Formula; Space group; System; expt.; Theory; Remark; Result
Mo₃NbN₄; P6̄m2; +0.5% biaxial strain in the (0001) plane; -; PBE; doubtful: the average over energy may be far from the value at the Fermi level itself, and can even change the other way; N(E) within ~0.4 eV of EF 0.460 states/eV per atom
ReMo₃S₈; P6̄m2; -; -; SCAN; -; N(E) within ~0.4 eV of EF 0.237 states/eV per atom
PtSSe; P-1; P-1 order with 54% unlike pairs; -; LDA; -; N(E) within ~0.4 eV of EF 0.208 states/eV per atom
Zr₂WTa₄C₇; Cm; -; -; r²SCAN+rVV10; -; N(E) within ~0.4 eV of EF 0.267 states/eV per atom
SnSb; P6₃/mmc; -; -; rSCAN; -; N(E) within ~0.4 eV of EF 0.375 states/eV per atom
L12 Fe3Ga; Pm-3m; spins ferromagnetic; Fe3Ga (Fm-3m): ordered moment 2.18 μB (for Fe, 298 K, site D); r²SCAN; -; "N(E) within ~0.4 eV of EF 0.456 states/eV per atom; spin polarisation of the electronic states near the Fermi level -41.80 %; max. atomic spin moment ms 2.586 μ_B"
AlMn₂B₂ MAB phase; Cmmm; spins ferromagnetic; AlMn2B2 (Cmmm): ordered moment 0.71 μB (for Mn, 1.6 K, neutron powder diffraction); LDA; -; "N(E) within ~0.4 eV of EF 0.640 states/eV per atom; spin polarisation of the electronic states near the Fermi level 13.65 %; max. atomic spin moment ms 0.321 μ_B"
NbW3S8; P-6m2; -1% uniaxial strain along [0001]; -; RPBE; -; N(E) within ~0.4 eV of EF 0.186 states/eV per atom
ReTi₃S₈; P6̄m2; -; -; WC; doubtful; N(E) within ~0.4 eV of EF 0.421 states/eV per atom
InB7N8; Imm2; -; -; vdW-DF; -; N(E) within ~0.4 eV of EF 0.040 states/eV per atom
Ni2AuSn; P4/mmm; -; -; PBE; -; N(E) within ~0.4 eV of EF 0.616 states/eV per atom
Al₂In₄N₃As₃; Pmm2; -1% biaxial strain in the (001) plane; -; PBEsol; -; "N(E) within ~0.4 eV of EF 0.185 states/eV per atom; average in-plane stress (tensile positive) -0.879 GPa"
WGeSi; C2/m; -2.4% biaxial strain in the (010) plane; -; PBEsol; -; "N(E) within ~0.4 eV of EF 0.170 states/eV per atom; strain energy per atom 25.52 meV/atom; average in-plane stress (tensile positive) -12.41 GPa"
Zr4Hf3N7; C2/m; +3% biaxial strain in the (001) plane; -; r²SCAN+rVV10; -; N(E) within ~0.4 eV of EF 0.294 states/eV per atom
CrLaKO₄; Cmmm; Amm2 order with 67% unlike pairs; -; PBE; -; "N(E) within ~0.4 eV of EF 0.364 states/eV per atom; spin polarisation of the electronic states near the Fermi level 99.10 %; max. atomic spin moment ms 1.839 μ_B; ΔE vs. I4mm order -8.755 meV/atom"
RuIrO4; P-421m; -; -; BLYP; -; N(E) within ~0.4 eV of EF 0.484 states/eV per atom
Hf₃C₂N; C2/m; +1.5% biaxial strain in the (010) plane; -; vdW-DF-C09; -; N(E) within ~0.4 eV of EF 0.199 states/eV per atom
MoW₂NbS₈; Pmm2; +2% biaxial strain in the (010) plane; -; LDA; -; N(E) within ~0.4 eV of EF 0.224 states/eV per atom
WTaS₂Se₂; P3m1; -; -; LDA; -; N(E) within ~0.4 eV of EF 0.341 states/eV per atom
Hf5Si3; P63/mcm; on the lattice of Ti5Si3; -; PBEsol; -; N(E) within ~0.4 eV of EF 0.380 states/eV per atom
Nb₂SnBa₃O₉; P4/mmm; -; -; r²SCAN; -; N(E) within ~0.4 eV of EF 0.186 states/eV per atom
Hf2Ag; Cmcm; -; -; PBE; -; "N(E) within ~0.4 eV of EF 1.034 states/eV per atom; ΔE vs. I4/mmm order 200.1 meV/atom"
ordered PtS₀.₂₅SeTe₀.₇₅; Cm; +2.4% biaxial strain in the (001) plane; -; vdW-DF-cx; -; N(E) within ~0.4 eV of EF 0.288 states/eV per atom
BaLi9Co2; P6/mmm; -; -; PBEsol; -; "N(E) within ~0.4 eV of EF 0.766 states/eV per atom; spin polarisation of the electronic states near the Fermi level -43.21 %; max. atomic spin moment ms 1.373 μ_B"